According to r2SCAN, Mn₂GeS₄ in I-42m (remark: doubtful: it relaxed to a cell whose proportions differ from the given one's by over 8%) has a maximum atom-resolved spin moment of 4.264 μB. In experiments on Mn2GeS4 (orthorhombic, Pnma), the ordered moment is 4.7 μB (for Mn, 4.2 K).

According to HISS, triclinic CuWO4 in P-1 (remark: not the ground state) has a maximum atom-resolved spin moment of 0.814 μB. When it is measured, the ordered moment is 0.67 μB (triclinic cuproscheelite, for Cu).

According to TASK, MnCaCl₆ in C2 has a maximum atom-resolved spin moment of 3.376 μB.

According to HSE06, Ba2CrTaSO5 in I4mm (remark: not the ground state) has a maximum atom-resolved spin moment of 2.674 μB.

According to r2SCAN, MoKCs₂F₆ in Fm-3m has a maximum atom-resolved spin moment of 1.972 μB.

At the LDA level, Co2Si in Fm-3m (remark: doubtful) shows a maximum atom-resolved spin moment of 0.000 μB.

According to PBEsol+U, In₂Mg₆Eu in P4/mmm has a maximum atom-resolved spin moment of 6.757 μB.

At the PBEsol0 level, CuAcTeO₆ in P312 shows a maximum atom-resolved spin moment of 1.020 μB.

According to LDA, NbCrBa₂O₆ in Fm-3m (remark: not the ground state) has a maximum atom-resolved spin moment of 2.650 μB.

At the MS1 level, RuNaF₆ in R-3 (+1% biaxial strain in the (0001) plane, other dimensions held) shows a maximum atom-resolved spin moment of 2.170 μB, a strain-induced change in total energy of -0.525 meV/atom and a mean biaxial stress (tension positive) of 0.128 GPa.

At the r2SCAN+rVV10 level, NaMnSb in P4/nmm (-1.5% uniaxial strain along [100], other dimensions held) shows a maximum atom-resolved spin moment of 4.441 μB. Experimentally, unstrained NaMnSb (PbFCl type, P4/nmm) has an ordered moment of 4.08 μB (for Mn, extrapolated to 0 K).

According to AM05, TlOsCl₆ in R-3m has a maximum atom-resolved spin moment of 1.766 μB.

According to rVV10, VSnS₃Se in P3m1 has a maximum atom-resolved spin moment of 1.210 μB.

At the PBEsol+SOC level, Y₂NiSiO₆ in R-3 shows a maximum atom-resolved spin moment of 1.539 μB and a max. abs. orbital moment on a single atom of 0.136 μB.

At the HSE06 level, Ga₂VF₄ in I4/mmm shows a maximum atom-resolved spin moment of 1.920 μB.

At the r2SCANh level, MnCaBr₅Cl in P1 shows a maximum atom-resolved spin moment of 3.372 μB.

According to r2SCAN+rVV10, CoCaOS in Cmc2₁ (+1.5% shear strain between [010] and [100]) has a maximum atom-resolved spin moment of 2.240 μB, a strain-induced change in total energy of 0.455 meV/atom and a shear stress τ of 0.592 GPa. When unstrained CoCaOS (P63mc) is measured, the ordered moment is 2.72 μB (for Co, 8 K, neutron powder diffraction).

At the PBEsol+SOC level, MnFr₂I₂Cl₄ in I4/mmm (+1% biaxial strain in the (001) plane) shows a maximum atom-resolved spin moment of 3.325 μB and a max. abs. orbital moment on a single atom of 0.010 μB.

At the HSE06 level, FeLa₂KO₆ in R-3 shows a maximum atom-resolved spin moment of 2.807 μB.

According to PBEsol+SOC, MgV2Cl6 in C2/m (remark: not the ground state) has a maximum atom-resolved spin moment of 2.616 μB and a max. abs. orbital moment on a single atom of 0.033 μB.

According to AM05+U, VTl2F4 in I4/mmm (+2.4% biaxial strain in the (001) plane) has a maximum atom-resolved spin moment of 2.710 μB.

At the M06-SX level, MnRb₂I₄ in I4/mmm (-2.25% biaxial strain in the (001) plane, other dimensions held) shows a maximum atom-resolved spin moment of 4.556 μB.

According to LDA, ordered KVBr₂.₅Cl₀.₅ in Amm2 (remark: not the ground state) has a maximum atom-resolved spin moment of 2.865 μB.

At the HSE06 level, NiMgO₂ in Pmmm shows a maximum atom-resolved spin moment of 1.689 μB.